Computed values

When tetragonal BaPbZr2O6 [P4/mmm, #123] is calculated with PBEsol, the volume is 14 Å³/atom.

We ran revPBE on tetragonal ordered Si0.25Ge0.75 [P-4m2, #115] (biaxially strained by -3% in the (001) plane) (remark: doubtful: it includes the strain energy of another functional's geometry) and found that its energy relative to the unstrained cell is 40.31 meV/atom.

When MgZn4O5 [R3m] is calculated with SevenNet-0 (machine-learned potential), the elastic constant C44 is 33.16 GPa.

We ran r²SCAN+rVV10 on tungstenite (tungsten(IV) sulfide) [P6_3/mmc, #194] and found that its mean electron effective mass is 0.54 m_e.

We ran LDA on monoclinic MoV3O8 [Cm, #8] (under 6 GPa) and found that its volume is 11 Å³/atom.

When orthorhombic Ta2Nb2AsP3 [Pmm2, #25] (+1.2% [100] uniaxial strain) is calculated with r²SCAN+rVV10 (remark: doubtful: the k-mesh, or the interpolation on it, may be too coarse), the density of states within about 0.2 eV of the Fermi level is 0.106 states/eV per atom.

We ran LDA on rhombohedral Tl3AsS3 [R3m, #160] (+2% biaxial strain parallel to (11-20), zero out-of-plane strain) and found that its hole mass (harmonic mean over directions) is 0.396 m_e.

We ran PBEsol on monoclinic ordered Ta0.125Nb0.875C [P2/m, #10] (biaxially strained by +1% in the (001) plane) and found that its longest distance from Nb to its first shell of neighbours is 2.241 Å and its strain normal to the (001) plane is -0.712 %.

When tetragonal Pt2NCl [P-4m2, #115] (biaxially strained by -0.8% in the (001) plane) is calculated with PBEsol, the lattice constant a is 3.013 Å, the lattice constant c is 6.563 Å, the density is 12.25 g/cm³, the mean distance to the nearest neighbour is 2.120 Å, the shortest distance from N to its first shell of neighbours is 2.002 Å and the longest distance from N to its first shell of neighbours is 2.002 Å.

We ran RPBE on Pb2ZrHfO6 [R3m] and found that its energy relative to the P4/mmm structure is -41.18 meV/atom.

We ran LAK on orthorhombic HfSnO4 [Pmmm, #47] (lattice fixed to that of HfTiO4) and found that its computed band gap is 3.9 eV.

When monoclinic GeSi2O6 [C2, #5] (shear strain of +4.5% between the [010] and [100] directions) is calculated with PET-OMat-S (machine-learned potential), the energy relative to the unstrained cell is 2.623 meV/atom and the shear stress is 1.388 GPa.

We ran HSE06@PBE on tetragonal hafnium(IV) oxide (HfO2) [P4_2/nmc, #137] (biaxially strained by -0.5% in the (001) plane) and found that its computed band gap is 6.5 eV. As measured, unstrained HfO2 (phase not stated) has a band gap of 5.8 eV (approximate).

We ran PBEsol on tetragonal K3ZnH5 [I4/mcm, #140] (biaxially strained by +1.5% in the (100) plane) and found that its volume is 17 Å³/atom. As measured, unstrained K3ZnH5 (I4/mcm) has a volume of 17.83 Å³/atom (diffraction).

When tetragonal BaLi2SnSe4 [I-42m, #121] is calculated with PET-OMat-S (machine-learned potential), the lowest optical phonon at the zone centre (negative if imaginary) is 60.48 cm⁻¹.

When trigonal Cu2PbGeO4 [P-3m1, #164] (under 4 GPa) is calculated with PBE, the density of states within about 0.2 eV of the Fermi level is 0.384 states/eV per atom.

We ran PBE on Co2Cd2N [Cmmm] (remark: not the ground state) and found that its net magnetic moment is 0.0 μB/atom.

When orthorhombic Ag2CuAl [Pmm2, #25] is calculated with PBEsol, the formation energy is -0.1 eV/atom.

We ran SevenNet-0 (machine-learned potential) on KLi2AuO2 [I4mm] and found that its formation energy is -1.3 eV/atom.

We ran LDA on W2SSe3 [P-6m2] (P-6m2 order with 20% unlike pairs) (remark: doubtful: it includes the strain energy of another functional's geometry) and found that its energy relative to the P3m1 order is 0.913 meV/atom.

We ran PET-OMat-S (machine-learned potential) on Sb2RuFeO6 [Pmm2] (remark: doubtful: it relaxed to a cell whose proportions differ from the given one's by over 8%) and found that its volume is 14 Å³/atom.

When monoclinic CoAsP3 [C2/c, #15] is calculated with PBE, the net magnetic moment is 0.0 μB/atom.

When alpha-tungstia [P4/ncc, #130] is calculated with PBE, the computed band gap is 0.8 eV. In experiments on WO3 (P21/c), the band gap is 2.6 eV.

When monoclinic Ga2Al2N3As [Pm, #6] is calculated with LDA, the density of states within about 0.2 eV of the Fermi level is 0.046 states/eV per atom.